DFT results

| Compound | Symmetry | Case | Theory | Remark | Result | measured |
|---|---|---|---|---|---|---|
| cubic PdNiSb (110) surface | F-43m | d_slab = 6.2 Å | r2SCAN | - | surface energy γ 1.15 J/m² | - |
| Zn3SSe2 | P3m1 | neutral H interstitial, 36-atom cell | HSE06 | - | calculated largest energy gap near the Fermi level 1.258 eV; calculated gap between the highest occupied and lowest unoccupied levels 0.975 eV; total magnetization of the cell 1 μB; largest local magnetic moment (spin contribution) 0.234 μB | - |
| orthorhombic ordered W₀.₇₅Mo₀.₂₅Ge₀.₂₅Si₁.₇₅ | Imm2 | neutral Ge_Si (site 2 of 5), 36-atom supercell, elemental reference states | r²SCAN+SOC | doubtful: it includes the strain energy of another functional's geometry | ΔE_f 0.76 eV | - |
| GeSiC | Cm | (010) surface, 9.9 Å film | HSE06 | - | ionization potential (IP) 4.97 eV | - |
| Lu2Si2O7 | C2/m | - | DD-r²SCANH | - | calculated largest energy gap near the Fermi level 8.241 eV; calculated gap between the highest occupied and lowest unoccupied levels 8.241 eV | optical gap = 7.15 eV (10 K, exciton peak in synchrotron VUV luminescence excitation) |
| hexagonal U₂OsAl₃ | P6₃/mmc | - | r2SCAN | - | density of states within about 0.4 eV of the Fermi energy 0.767 states/eV per atom; DOS spin polarization near E_F 57.22 %; largest local magnetic moment (spin contribution) 2.560 μB | - |
| BaSrAl2 | Cmcm | (110) surface, 13.1 Å film | LDA | - | work function Φ 2.29 eV | - |
| Hg4SeS3 | Pm | - | rev-vdW-DF2 | - | hole effective mass (harmonic mean over directions) 0.719 m_0 | - |
| monoclinic Ag₇In₃ | C2/m | - | BEEF-vdW | doubtful: it includes the strain energy of another functional's geometry | formation enthalpy 0.01 eV atom⁻¹ | - |
| tetragonal Pt₄Au₅ | I4/mmm | - | SevenNet-l3i5 (machine-learned potential) | - | lowest zone-center optical phonon frequency (negative if imaginary) 42.01 cm⁻¹ | - |
| trigonal Au₅Ag₆In₃ | P3m1 | - | PBEsol | - | formation enthalpy 0.02 eV atom⁻¹ | - |
| tetragonal FeIr₈ | I4/mmm | - | HSE06 | - | calculated band gap 0.00 eV | - |
| CrV2WN4 | P-6m2 | neutral N vacancy (next to 3 Cr and 3 V), 32-atom cell, from the pure elements | r2SCAN | - | ΔE_f 2.13 eV | - |
| triclinic Mg₅Rh₄Ga₂ | P-1 | neutral Vac_Rh (11-fold site), 33-atom supercell, elemental reference states | HSE06 | doubtful: it includes the strain energy of another functional's geometry | ΔE_f 2.23 eV | - |
| orthorhombic TaIr | Pmma | Cr_Ir (site 1 of 2), 1 of 12 replaced | r2SCAN | - | density of states within about 0.4 eV of the Fermi energy 0.751 states/eV per atom | - |
| ScHfN2 | P4/mmm | (110) surface, 4.5 Å film | LDA | - | work function Φ 2.09 eV | - |
| rhombohedral Nb₃V₈Ru | R3m | Ta_Nb (next to 3 Nb, 1 Ru and 12 V), x_Ta = 11.1% | HSE06 | - | density of states within about 0.4 eV of the Fermi energy 0.472 states/eV per atom | - |
| SrCo2Ga2 | I4/mmm | (100) surface, 6.2 Å film | PBEsol | - | work function Φ 3.61 eV | - |
| monoclinic ordered Al₀.₆In₀.₄As₀.₄Sb₀.₆ | Cm | - | vdW-DF2 | - | average electron effective mass 0.04 m_0 | - |
| monoclinic ordered Zr₀.₅Ti₀.₅SeTe | P2/m | 2D sheet, layer count 2 | TASK | - | density of states within about 0.2 eV of the Fermi energy 0.156 states/eV per atom | - |
| Sc6TaO12 | R-3 | (11-20) surface, 9.2 Å film | HSE06 | - | calculated band gap 4.76 eV | - |
| orthorhombic Mo₇WCr | Fmm2 | - | PBEsol | - | density of states within about 0.4 eV of the Fermi energy 0.672 states/eV per atom; mixing energy relative to Mo₈Cr and W₈Cr in the I4/mmm structure -1.626 meV atom⁻¹ | - |
| Hf2TiSiGe | Pmc21 | - | SCAN+rVV10 | - | density of states within about 0.4 eV of the Fermi energy 0.741 states/eV per atom; mixing energy relative to Hf₂TiSi₂ and Hf₂TiGe₂ in the P4/mbm structure 2.206 meV atom⁻¹ | - |
| orthorhombic ZrTaC₂ | Pmmn | - | MACE-MPA-0 (machine-learned potential) | - | formation enthalpy -0.81 eV atom⁻¹ | - |
| monoclinic Na₃VBr₆ | C2 | - | PET-OMat-S (machine-learned potential) | - | average volume per atom 30.8 A^3/atom | - |
| monoclinic SnHfBr₆ | C2/m | - | r²SCAN+rVV10 | - | average volume per atom 32.5 A^3/atom | - |
| tetragonal MgLa₂Al | P4/mmm | neutral Mg_Al, 32-atom host supercell | r2SCAN | - | mean radial displacement of the defect's first coordination shell (positive outward) 0.077 Å; max. displacement of host atoms 0.079 Å | - |
| hexagonal MnHgSe₂ | P6₃/mmc | - | PBEsol+DMFT | - | largest long-lived d-shell local moment in the paramagnetic state 3.127 μB; instantaneous d-shell moment (maximum over sites) 3.369 μB | - |
| orthorhombic MoPt₂Si₃ | Pmc2₁ | neutral Moᵢ, 24-atom supercell, elemental reference states | SevenNet-0 (machine-learned potential) | - | ΔE_f 1.81 eV | - |
| ZrTiC2 | R-3m | (11-20) surface, 9.5 Å film | r²SCAN+rVV10 | doubtful: it includes the strain energy of another functional's geometry | surface energy γ 3.70 J/m² | - |
| rhombohedral BaPdCuGa (11-20) surface | R3m | d_slab = 8.7 Å | HSE06 | - | work function Φ 2.93 eV | - |
| rhombohedral YInSe₃ (11-20) surface | R3c | d_slab = 3.5 Å | HSE06 | - | ionization potential (IP) 4.95 eV | - |